hexagonal CoAl6Ge2 [P-62m] | PBEsol | atomic volume: 15.7 Å³ per atom
orthorhombic CaAuMg2Ga [Fmm2] | r²SCAN+SOC | atomic volume: 22.3 Å³ per atom
monoclinic Ag4Au4Al [Cm] | HSE06 | atomic volume: 17.3 Å³ per atom
MoWS2Se2 [P2/m] | r²SCAN+D3(BJ) | atomic volume: 19.2 Å³ per atom
orthorhombic RbLi2Br2Cl [Imm2] | vdW-DF-cx | atomic volume: 26.4 Å³ per atom
CeCuOS [P4/nmm] | r2SCAN | atomic volume: 16.3 Å³ per atom [measured: volume 16.06 Å³/atom (diffraction)]
orthorhombic ZnSnSCl2 [Cmcm] | rev-vdW-DF2 | atomic volume: 22.4 Å³ per atom
half-Heusler TiIrAs | MACE-MPA-0 (machine-learned potential) | atomic volume: 17.7 Å³ per atom
monoclinic Ge5Si [P21/m] | MACE-MPA-0 (machine-learned potential) | atomic volume: 22.8 Å³ per atom
tetragonal UAsS [P4/nmm] | SevenNet-0 (machine-learned potential) | atomic volume: 20.1 Å³ per atom [measured: volume 20.18 Å³/atom (diffraction)]
monoclinic Co6NiAgCu4 [Cm] | MACE-MPA-0 (machine-learned potential) | atomic volume: 11.9 Å³ per atom
Hf2ZrTiSe8 [C2/m] | r²SCAN+D3(BJ) | atomic volume: 24.5 Å³ per atom